First-principles data

EAM (force field) gives Fe2Co3PtNi6 (Pm, #6) ((010)-plane biaxial strain: +2%) an energy difference ΔE with respect to the unstrained lattice of 3.744 meV/atom and an average in-plane normal stress (+ tensile, − compressive) of 2.432 GPa. PBE gives tetragonal BaTiO3 (P4mm) (+0.75% biaxial strain in the (100) plane) an atomic volume of 13.5 Å³/atom. As measured, unstrained BaTiO3 (P4mm) has a volume of 12.81 Å³/atom (298 K, diffraction). PET-OMAD-S (machine-learned potential) predicts that Ga2Al3N4As (R3m, #160) has an atomic volume of 12.7 Å³/atom. MACE-MPA-0 (machine-learned potential) gives InAuCuSn (P3m1, #156) a formation enthalpy of -0.12 eV/atom.